Simulation summary

[hybrid DFT (HSE06)] zabuyelite (Li₂CO₃) (C2/c, #15): electronic permittivity = 2.30, refractive index = 1.52, birefringence = 0.140, reflectance below the gap = 0.042, electronic polarisability = 4.16 Å³ per formula unit [experiment: refractive index 1.43 (monoclinic, at 589 nm, lower of two listed values)]
[r²SCAN and r²SCAN+rVV10] In₂S₃ (Cm, #8): electronic permittivity = 6.85, ionic permittivity = 30.8, refractive index = 2.62, birefringence = 0.237, reflectance below the gap = 0.200, electronic polarisability = 18.0 Å³ per formula unit [experiment: In2S3 (I41/amd): electronic permittivity 6.5; In2S3 (γ, P-3m1): refractive index 2.84 (300 K, Sb-doped)]
[r²SCAN and r²SCAN+rVV10] Pb₄(CO₃)Cl₆·H₂O (P2₁/m, #11): electronic permittivity = 4.40, ionic permittivity = 25.8, refractive index = 2.10, birefringence = 0.078, reflectance below the gap = 0.126, electronic polarisability = 40.0 Å³ per formula unit
[DFT (r2SCAN)] NaBrO₃ (P2₁3, #198): electronic permittivity = 2.67, ionic permittivity = 3.14, refractive index = 1.63, birefringence = 0.000, reflectance below the gap = 0.058, electronic polarisability = 6.34 Å³ per formula unit [experiment: refractive index 1.611 (cubic, at 694.3 nm)]
[DFT (r2SCAN)] MgPbF₆ (R-3, #148): electronic permittivity = 2.30, ionic permittivity = 3.58, refractive index = 1.52, birefringence = 0.008, reflectance below the gap = 0.042, electronic polarisability = 7.93 Å³ per formula unit
[hybrid DFT (HSE06)] In₂CoGeO₆ (R3, #146): electronic permittivity = 4.15, refractive index = 2.04, birefringence = 0.061, reflectance below the gap = 0.117, electronic polarisability = 13.6 Å³ per formula unit
[r²SCAN and r²SCAN+rVV10] AgBSe₂ (C2/c, #15) (remark: has imaginary modes): electronic permittivity = 7.73, refractive index = 2.78, birefringence = 0.372, reflectance below the gap = 0.222, electronic polarisability = 13.0 Å³ per formula unit, highest polar longitudinal frequency = 615 cm-1
[hybrid DFT (HSE06)] Ba3WO5Cl2 (Cmcm): electronic permittivity = 3.22, refractive index = 1.79, birefringence = 0.069, reflectance below the gap = 0.081, electronic polarisability = 23.5 Å³ per formula unit
[DFT (r2SCAN)] GeO₂ (Ama2, #40): electronic permittivity = 2.60, ionic permittivity = 2.30, refractive index = 1.61, birefringence = 0.010, reflectance below the gap = 0.055, electronic polarisability = 4.05 Å³ per formula unit [experiment: GeO2 (P42/mnm): electronic permittivity 4.4 (along c); GeO2 (amorphous): refractive index 1.607 (at 589 nm); GeO2 (hexagonal, P3121): size of the birefringence 0.04]
[r²SCAN and PBEsol] Gd₃ONTe₂ (Pnma, #62): electronic permittivity = 9.12, ionic permittivity = 11.7, refractive index = 3.02, birefringence = 0.231, reflectance below the gap = 0.253, electronic polarisability = 29.3 Å³ per formula unit
[hybrid DFT (HSE06)] pyrochlore Lu₂Ge₂O₇ (Fd-3m, #227): electronic permittivity = 3.88, refractive index = 1.97, birefringence = 0.000, reflectance below the gap = 0.107, electronic polarisability = 13.8 Å³ per formula unit
[r²SCAN+U and HSE06] RhFeSrO₆ (P312, #149): electronic permittivity = 7.44, ionic permittivity = 9.04, refractive index = 2.73, birefringence = 1.147, reflectance below the gap = 0.215, electronic polarisability = 19.2 Å³ per formula unit
[DFT (r2SCAN)] RhMgCuF₆ (P4₂nm, #102): electronic permittivity = 9.02, ionic permittivity = 5.22, refractive index = 3.00, birefringence = 0.728, reflectance below the gap = 0.250, electronic polarisability = 18.5 Å³ per formula unit
[hybrid DFT (HSE06)] CaLaMnCrO6 (Pc): electronic permittivity = 5.50, refractive index = 2.34, birefringence = 0.008, reflectance below the gap = 0.162, electronic polarisability = 15.9 Å³ per formula unit
[DFT (r2SCAN)] Li₄As₂O₇ (P-1, #2): electronic permittivity = 2.62, ionic permittivity = 2.87, refractive index = 1.62, birefringence = 0.061, reflectance below the gap = 0.056, electronic polarisability = 12.6 Å³ per formula unit
[hybrid DFT (HSE06)] Cr₄AlCuSe₈ (F-43m, #216): electronic permittivity = 9.30, refractive index = 3.05, birefringence = 0.000, reflectance below the gap = 0.256, electronic polarisability = 50.6 Å³ per formula unit
[r²SCAN+U and HSE06] Mn₃Cd₂O₈ (C2/m, #12): electronic permittivity = 5.57, ionic permittivity = 7.60, refractive index = 2.36, birefringence = 0.371, reflectance below the gap = 0.164, electronic polarisability = 21.1 Å³ per formula unit
[r²SCAN and r²SCAN+rVV10] YTeO₆N (Cmce, #64): electronic permittivity = 3.30, ionic permittivity = 6.16, refractive index = 1.82, birefringence = 0.070, reflectance below the gap = 0.084, electronic polarisability = 13.3 Å³ per formula unit
[DFT (r2SCAN)] Bi2W2O9 (Pbcn): electronic permittivity = 5.58, ionic permittivity = 34.8, refractive index = 2.36, birefringence = 0.117, reflectance below the gap = 0.164, electronic polarisability = 25.5 Å³ per formula unit
[r²SCAN+U and HSE06] LaCrP₂O₈ (P-3, #147): electronic permittivity = 3.31, ionic permittivity = 15.6, refractive index = 1.82, birefringence = 0.014, reflectance below the gap = 0.085, electronic polarisability = 14.9 Å³ per formula unit
[DFT (r2SCAN)] Rb₂SiP₄O₁₃ (P-1, #2): electronic permittivity = 2.39, ionic permittivity = 3.53, refractive index = 1.54, birefringence = 0.022, reflectance below the gap = 0.046, electronic polarisability = 21.1 Å³ per formula unit
[DFT (r2SCAN)] HfZnN₂ (P3m1, #156): electronic permittivity = 7.47, ionic permittivity = 26.4, refractive index = 2.73, birefringence = 0.248, reflectance below the gap = 0.215, electronic polarisability = 7.86 Å³ per formula unit
[r²SCAN+U and HSE06] SnTiMnO₆ (P4₂nm, #102): electronic permittivity = 5.87, ionic permittivity = 18.8, refractive index = 2.42, birefringence = 0.160, reflectance below the gap = 0.173, electronic polarisability = 14.1 Å³ per formula unit
[hybrid DFT (HSE06)] BaCa6O(PO4)4 (R-3m): electronic permittivity = 2.79, refractive index = 1.67, birefringence = 0.003, reflectance below the gap = 0.063, electronic polarisability = 32.5 Å³ per formula unit